{"formula": "Cu", "sg": "Fm-3m", "case": "(111) surface, 22.6 Å film", "xc": "PW91", "remark": "doubtful: it includes the strain energy of another functional's geometry", "surface energy per unit area [J m-2]": 1.28, "experiment": "Cu (Fm-3m): mean surface energy = 1.65 J/m² (solid-vapour)"}
{"formula": "SnSiO4", "sg": "Pc", "xc": "MACE-MPA-0+D3(BJ) (machine-learned potential)", "atomic volume [Å³ per atom]": 17.2}
{"formula": "Ge2SSe", "sg": "Pmc2_1", "case": "isolated sheet, 1 layer", "xc": "optB86b-vdW", "ionization energy [eV]": 4.91, "experiment": "Ge2SSe (alloy, Pnma): ionisation energy = 5.6 eV (XPS)"}
{"formula": "YAlO3", "sg": "R32", "xc": "PBE", "atomic volume [Å³ per atom]": 11.6, "experiment": "YAlO3 (P63/mmc): volume = 12.34 Å³/atom (diffraction)"}
{"formula": "LiZnN(110) surface", "sg": "F-43m", "case": "6.9 Å film", "xc": "PBE+D3(BJ)", "remark": "doubtful: it includes the strain energy of another functional's geometry", "surface energy per unit area [J m-2]": 1.55}
{"formula": "AgHF2(11-20) surface", "sg": "R-3m", "case": "3.7 Å film", "xc": "HSE03", "ionization energy [eV]": 7.55}
{"formula": "NbWGe2Si2(010) surface", "sg": "Amm2", "case": "9.4 Å film", "xc": "PBE", "mean NN distance [Å]": 2.614, "z_max − z_min of the slab's atomic positions [Å]": 7.552, "minimum interatomic distance [Å]": 2.543}
{"formula": "rhombohedral Sb", "sg": "R-3m", "case": "(0001) surface, 14.7 Å film", "xc": "PBEsol", "mean NN distance [Å]": 2.924, "z_max − z_min of the slab's atomic positions [Å]": 12.65, "minimum interatomic distance [Å]": 2.923}
{"formula": "GaS", "sg": "R-3m", "case": "isolated sheet, 3 layers", "xc": "PBE+D3(BJ)", "ionization energy [eV]": 5.79, "experiment": "GaS (P63/mmc): ionisation energy = 6.5 eV (ultraviolet photoemission in ultrahigh vacuum)"}
{"formula": "MgZn4S2O3", "sg": "Cm", "xc": "HSE03", "calculated electronic band gap [eV]": 1.92}
{"formula": "Ta4NbC5", "case": "(100) film, about 9 Å thick ({211} on the underlying cubic axes), with Ti for the outermost Ta", "xc": "r2SCAN", "work function φ [eV]": 3.98}
{"formula": "cubic SrF2(311) surface", "sg": "Fm-3m", "case": "10.6 Å film", "xc": "PET-MAD-S 1.6 (machine-learned potential)", "surface energy per unit area [J m-2]": 1.02, "experiment": "SrF2 (fluorite, Fm-3m): surface energy = 0.42 J/m² (controlled cleavage)"}
{"formula": "AlSb", "sg": "Cmcm", "case": "neutral antimony on the aluminum site (Sb_Al), 32-atom cell", "xc": "PBEsol", "electronic DOS in a window of about ±0.4 eV centered on the Fermi energy [states/eV per atom]": 0.382}
{"formula": "In2AlGaAs3Sb", "sg": "Pmm2", "xc": "r2SCAN", "atomic volume [Å³ per atom]": 27.0}
{"formula": "In2PAs(11-20) surface", "sg": "R3m", "case": "6.3 Å film", "xc": "PET-OMAD-S (machine-learned potential)", "surface energy per unit area [J m-2]": 0.63}
{"formula": "TiCrC2", "sg": "R-3m", "xc": "PBE", "remark": "doubtful", "softest optical mode frequency at q = 0 (negative if unstable) [cm-1]": 162.2}